DFT results

MnFe₂Si₃ [Cmmm], at the lattice parameters of MnFe₂Ge₃ by r2SCAN+rVV10 → electronic DOS in a window of about ±0.2 eV centered on the Fermi energy 0.484 states/eV per atom, DOS spin polarization near EF 18.24 %, maximum local spin moment 2.665 μB
Ta₃WAl₁₂ [Immm], (001) in-plane biaxial strain of +3% by r2SCAN → average volume per atom 16.2 Å^3/atom
Ta₄N₅ [I4/m], (100) in-plane biaxial strain of -3% by r2SCAN → average volume per atom 10.8 Å^3/atom
LaY₃Ag₄O₄ [I4mm], (100) in-plane biaxial strain of -2% by MACE-MPA-0 (machine-learned potential) → average volume per atom 18.8 Å^3/atom
ZrGe₅As₈ [I4̄] by PBEsol → ΔHf 0.04 eV/atom
TaPt₆Ga [Amm2] by MACE-MPA-0 (machine-learned potential) → average volume per atom 15.6 Å^3/atom
RhCo₃Ni₂ [Amm2] by SevenNet-0 (machine-learned potential) → GH 68.94 GPa, E_Hill 184.8 GPa, Hill-averaged Poisson ratio 0.341, longitudinal sound velocity vl (polycrystalline) 5.450 km s⁻¹, shear sound speed (polycrystalline) 2.680 km s⁻¹, θD^el 397.5 K
Pt3Ag2Cu2 [C2/m] by HSE06 → ΔHf -0.07 eV/atom
α-nickel(II) sulfide [P6₃/mmc] by PBEsol → average volume per atom 12.7 Å^3/atom [experiment: volume 13.60 Å³/atom (diffraction)]
PbTi₂HfO₆ [Fm3̄m], P = 8 GPa by PBEsol+SOC (remark: doubtful) → magnetic moment 0.10 μB/atom
Mg₂MnCl₆ [C2/m], FM state by r2SCAN (remark: doubtful) → direction-averaged hole mass mh (harmonic mean) 1.536 m_0
VMo3 [Fm-3m], at 5 GPa by PBEsol → average volume per atom 14.4 Å^3/atom
Co5Ge3 [Cmmm] by v2-sregTM → magnetic moment 0.14 μB/atom
Sn₃SSeTe [C2/m], ordered C2 structure with 57% unlike-atom pairs by PET-OMAD-S (machine-learned potential) → shear sound speed (polycrystalline) 1.938 km s⁻¹, θD^el 215.0 K
Pt₃Co₃Al₂ [Pmmm] by r2SCAN+rVV10 (remark: doubtful: it includes the strain energy of another functional's geometry) → ΔHf -0.50 eV/atom
Ag₃Pd₃Sn₂ [R3m] by PET-MAD-S 1.6 (machine-learned potential) → GH 20.92 GPa, E_Hill 59.12 GPa, single-crystal elastic constant C11 169.9 GPa, single-crystal elastic constant C12 94.77 GPa, single-crystal elastic constant C13 75.36 GPa, single-crystal elastic constant C33 186.3 GPa